| Formula | Space group | System | Theory | Remark | Result | experiment |
|---|---|---|---|---|---|---|
| Al7Sb5As2 | R3m, #160 | pressurized to 3 GPa | LDA | - | calculated Eg^dir 0.624 eV | - |
| PbAs2O6 | P-31m, #162 | in the PbV2O6 lattice | HSE | - | average nearest-neighbour interatomic distance 1.923 Å; mean distance between the arsenic site and the 6 closest atoms 1.846 Å | - |
| PdAu2Sn4 | R-3m, #166 | - | PBEsol+DMFT | - | largest lasting magnetic moment of any d shell in the paramagnetic regime 0.021 μB; largest instantaneous d-shell magnetic moment 0.685 μB; QP mass enhancement 1.004 | - |
| TaPd | P4/nmm | - | MS-PBEl | - | volume per atom 16.2 Å^3/atom | - |
| In3Al2P5 | R-3m | - | GGA-PBEsol | - | electronic DOS in a window of about ±0.2 eV centered on the Fermi energy 0.472 states/eV per atom | - |
| C18H10O2 | P21/c, #14 | - | r²SCAN+D4 | - | E_form -0.12 eV/atom | - |
| β-HgS | F-43m | - | HSE | - | calculated bandgap 0.00 eV | HgS (F-43m): optical gap = 0.54 eV (film, absorption edge from transmission and reflection) |
| ordered Mg0.125Cd0.5Zn0.375S | P3m1, #156 | uniaxial strain ε = +0.8% along [0001] | GAM | - | average electron effective mass 0.21 m0 | - |
| GeAs2Te4 | R-3m, #166 | R-3m ordering, 20% unlike pairs | vdW-DF2 | doubtful: it includes the strain energy of another functional's geometry | E_form 0.16 eV/atom | - |
| Sc2ZrPd | P4/mmm, #123 | under biaxial strain of -0.5% in the (001) plane | TASK | - | calculated bandgap 0.00 eV | - |
| RuTi3Al4 | P4/mmm, #123 | - | r²SCAN | - | volume per atom 15.4 Å^3/atom | - |
| Rb2VSeCl5 | I4mm | - | PET-MAD-S 1.6 (machine-learned potential) | - | C44 11.18 GPa; Hill-averaged Poisson ratio 0.262; longitudinal wave speed cL in a polycrystal 3.070 km s⁻¹; polycrystalline shear wave velocity 1.743 km s⁻¹; elastic-constant Debye temperature TD 191.6 K | - |